Task: estimate the HSE result for NbMo2 [Cmme].
Answer: density of states N(E) averaged over approximately E_F ± 0.2 eV 0.478 states/eV per atom

Q: What does HSE give for CdPb3S4 [Pm-3m]?
A: The theoretical energy gap is 0.00 eV.

Q: What does GGA-PBEsol give for K2AgSb [Cmcm] (-2.25% [100] uniaxial strain)?
A: The lowest zone-center optical phonon frequency (negative if imaginary) is 58.60 cm^-1.

Q: What does r²SCAN give for MoTe2 [Pnnm] (remark: doubtful)?
A: The electron-phonon resistivity at 300 K is 53.6 micro-ohm cm.
When MoTe2 (1T' monoclinic, P21/m) is measured, the resistivity is 1000 μΩ cm (295 K, four-probe electrical resistivity).

Task: estimate the r²SCAN result for InGa3AlP5 [R3m] (remark: without LO-TO splitting).
Answer: top zone-centre optical mode 453 cm^-1

Q: What does GGA-PBEsol give for TiVSn2O8 [Immm]?
A: The v_t (polycrystal) is 4.193 km/s and the Debye temperature (elastic) is 624.9 K.

Task: estimate the HSE result for Sr2Pt3Sn [R-3m] (lattice fixed to that of Sr2Rh3Sn).
Answer: theoretical energy gap 0.00 eV

Task: estimate the HSE result for Y2AsTe [R-3m].
Answer: theoretical energy gap 0.00 eV

Task: estimate the r²SCAN result for In3PSb2 [P3m1].
Answer: atomic volume 31.9 Å³/atom

Q: What does WC give for antiperovskite Mg3NAs [Pm-3m]?
A: The theoretical energy gap is 1.49 eV.

Task: estimate the MACE-MPA-0 (machine-learned potential) result for CaYAuAg [F-43m].
Answer: polycrystalline P-wave velocity 3.412 km/s, v_t (polycrystal) 1.829 km/s and Debye temperature (elastic) 210.6 K

Task: estimate the HSE result for BaSr2In [I4/mmm].
Answer: atomic volume 47.8 Å³/atom

Q: What does optB88-vdW give for Pd2Pt3Ag4 [Fmm2]?
A: The density of states N(E) averaged over approximately E_F ± 0.4 eV is 0.769 states/eV per atom.

Q: What does GGA-PBEsol give for CaAuSi [P4/nmm]?
A: The enthalpy of formation is -0.52 eV per atom.

Q: What does TPSS give for fluorite-type PtAl2?
A: The atomic volume is 17.3 Å³/atom.
As measured, it has a volume of 17.20 Å³/atom (diffraction).

Q: What does GGA-PBEsol give for PbHg2MgTe4 [I-4]?
A: The mean high-frequency relative permittivity is 10.22 and the directionally averaged long-wavelength refractive index is 3.197.

Task: estimate the CHGNet 0.3.0 (machine-learned potential) result for CoNiCuSn2 [P3m1] (remark: without LO-TO splitting).
Answer: top zone-centre optical mode 211 cm^-1

Task: estimate the HSE result for Ni2Si [Fm-3m] (lattice fixed to that of Ir2Si).
Answer: density of states N(E) averaged over approximately E_F ± 0.2 eV 0.583 states/eV per atom and maximum local spin moment 0.000 Bohr magnetons

Task: estimate the PET-OMAD-S (machine-learned potential) result for ordered Sn0.2Si0.8C [Imm2].
Answer: bulk modulus B_0 193 GPa

Q: What does r²SCAN give for GaAl2BAs4 [P3m1]?
A: The average electron effective mass is 0.11 mₑ.

Q: What does GGA-PBEsol give for AgSb3S6 [C2/m]?
A: The isotropic shear modulus μ (Hill approximation) is 16.46 GPa, the Young's modulus (Voigt–Reuss–Hill average) is 44.02 GPa, the VRH Poisson's ratio is 0.337, the polycrystalline P-wave velocity is 3.637 km/s, the v_t (polycrystal) is 1.803 km/s and the Debye temperature (elastic) is 215.6 K.

Q: What does PET-OMat-S (machine-learned potential) give for AlBN2 [P-4m2] (-1.5% [100] uniaxial strain)?
A: The E_strain is 3.323 meV per atom and the uniaxial stress (+ tensile, − compressive) is -8.502 GPa.

Task: estimate the MS2 result for Rb2CaMgF6 [Fm-3m] (pressure: 3 GPa).
Answer: theoretical direct band gap 7.765 eV

Task: estimate the vdW-DF-cx result for HfZr2TiO8 [Cmm2].
Answer: theoretical energy gap 2.61 eV

Task: estimate the SevenNet-l3i5 (machine-learned potential) result for Au2ZrAl [P4/mmm].
Answer: atomic volume 18.1 Å³/atom

Task: estimate the MS-PBEl result for YTeH [P-6m2] (-1.2% [0001] uniaxial strain).
Answer: atomic volume 19.5 Å³/atom

Q: What does SevenNet-l3i5 (machine-learned potential) give for Ba2AgSbO6 [I4/m]?
A: The C44 is 19.60 GPa, the VRH Poisson's ratio is 0.353, the polycrystalline P-wave velocity is 4.487 km/s, the v_t (polycrystal) is 2.139 km/s and the Debye temperature (elastic) is 288.0 K.

Task: estimate the HSE result for TiRu2Pt2Al3 [P4mm].
Answer: atomic volume 14.0 Å³/atom

Task: estimate the r²SCAN+rVV10 result for TiCo2Ga [I4/mmm].
Answer: density of states N(E) averaged over approximately E_F ± 0.4 eV 0.405 states/eV per atom, spin polarization P close to the Fermi level 61.43 % and maximum local spin moment 0.809 Bohr magnetons

Q: What does PET-OMAD-S (machine-learned potential) give for Ti2WCu [P4/mmm]?
A: The C44 is 47.76 GPa, the VRH Poisson's ratio is 0.364, the polycrystalline P-wave velocity is 4.657 km/s, the v_t (polycrystal) is 2.156 km/s and the Debye temperature (elastic) is 294.4 K.

Q: What does r²SCAN give for Al2Cu3Ge [R-3m]?
A: The atomic volume is 13.7 Å³/atom.

Task: estimate the PET-OMAD-S (machine-learned potential) result for LaRh2Si2N [I4/mmm].
Answer: C44 63.78 GPa, VRH Poisson's ratio 0.319, polycrystalline P-wave velocity 6.001 km/s, v_t (polycrystal) 3.094 km/s and Debye temperature (elastic) 413.2 K